With r2SCAN meta-GGA, we obtain for Ta3NiC (space group Cmcm) an average volume per atom of 14.0 Å³/atom. Calculations on Ba2Mn2O13PSi2Ti (space group P-1) with r2SCAN+U yield an average volume per atom of 13.3 Å³/atom. Calculations on CsGeKS2Te (space group C2/m) with r2SCAN+rVV10 yield an average volume per atom of 33.8 Å³/atom. Calculations on La5Sb2Te2 (space group Cmce) with r2SCAN+rVV10 yield an average volume per atom of 32.6 Å³/atom. With r2SCAN meta-GGA, we obtain for Ti3CuGa3 (space group C2/m) an average volume per atom of 15.4 Å³/atom. Calculations on CaO6Ta2 (space group Fm-3m) with r2SCAN meta-GGA yield an average volume per atom of 13.5 Å³/atom. In experiments on CaO6Ta2 (Pnma), the volume is 12.41 Å³/atom (diffraction). Calculations on CHN5O3 (space group Cc) with r2SCAN+rVV10 yield an average volume per atom of 10.6 Å³/atom. Experimentally, CHN5O3 (Cc) has a volume of 11.22 Å³/atom (173 K, diffraction). With r2SCAN meta-GGA, we obtain for BaNaO6WY (space group F-43m) an average volume per atom of 14.3 Å³/atom. With r2SCAN meta-GGA, we obtain for Zr4Rh7Sn6 (space group Im-3m) an average volume per atom of 18.3 Å³/atom. With r2SCAN meta-GGA, we obtain for Au2BaMg9 (space group I41/amd) an average volume per atom of 23.3 Å³/atom. With r2SCAN+rVV10, we obtain for BrClPu (space group P3m1) an average volume per atom of 28.4 Å³/atom. With r2SCAN meta-GGA, we obtain for Zr3MnGa3Ge2 (space group P-62m) an average volume per atom of 17.1 Å³/atom.